Calculated properties

Crystal, Space group, System, Method, Result
Gd6Al9SiO23N, C2, site: Gd1, "an estimate of Ce³⁺'s light (PBEsol ΔSCF and a learned potential's force constants, scaled to measurement)", "estimated Eem (Ce³⁺, 5d→4f) 1.86 eV"
Hg2Zn2TeSe3, C2, (001) surface, r2SCAN+rVV10, surface energy σ 0.42 J m-2